Simulation summary

## HfZr2Ru4Ge4 [Immm, no. 71]
HISS results
density of states within about 0.4 eV of the Fermi energy: 0.397 states/eV per atom

## Cu2AlGaTe4 [Pc]
DFT-HSE06 results
calculated bandgap: 1.5 eV
observed: Cu2AlGaTe4 (alloy, I-42d): band gap 1.65 eV (film, optical absorption)

## Ir3Fe3Cu2 [Cmmm, no. 65]
DFT-HSE06 results
density of states within about 0.2 eV of the Fermi energy: 0.352 states/eV per atom
spin polarisation near the Fermi level: -24.32 %
max. atomic spin moment m_s: 3.561 μB

## YGaAl2N4 [C2/m, no. 12]
vdW-DF results
calculated min. direct gap: 2.124 eV

## MnFe3Ga4 [R3]
PET-OMat-S (machine-learned potential) results
single-crystal elastic constant C44: 37.68 GPa
Poisson's ratio from the Hill-averaged bulk and shear moduli: 0.365
v_L (polycrystal): 4.538 km s⁻¹
polycrystalline transverse sound velocity: 2.093 km s⁻¹
Debye temperature Θ_D from the average sound velocity: 294.8 K

## InAlPAs [P3m1, no. 156]
BLYP results
directionally averaged hole effective mass (harmonic mean): 0.094 m0

## V5CuOs4 [P4/mmm, no. 123]
DFT-r2SCAN results
calculated bandgap: 0.0 eV

## MnFe3PtNi [Pmm2, no. 25]
SOGGA results
remark: doubtful
magnetic moment: 0.9 μ_B/atom

## Sn2Ge5Se3Te4 [Cm, no. 8], ε_biax = +2% in the (100) plane
SevenNet-l3i5 (machine-learned potential) results
volume per atom: 29 Å³/atom

## C4H10Se [P1, no. 1]
HSE06+D3 results
calculated bandgap: 4.8 eV

## KLuTe2 [P63/mmc]
CAM-B3LYP+SOC results
lowest zone-center optical phonon frequency (negative if imaginary): 23.50 cm^-1

## C2H6Br5SeTa [Cmc2_1, no. 36]
rVV10 results
remark: doubtful
CBM effective mass: 3.84 m0

## CaMg2CdTe3Se [Fmm2, no. 42]
DFT-r2SCAN results
energy relative to the Immm ordering: 20.39 meV per atom

## Cs3Rb3Bi2 [P3m1], +1.6% biaxial strain in the (0001) plane
vdW-DF2 results
density of states within about 0.2 eV of the Fermi energy: 0.795 states/eV per atom

## Lu2NiIrAl4 [Amm2, no. 38]
LAK results
density of states within about 0.2 eV of the Fermi energy: 0.458 states/eV per atom

## TiVN2 [R-3m, no. 166], -1.2% strain applied along the [11-20] axis
WC results
calculated bandgap: 0.0 eV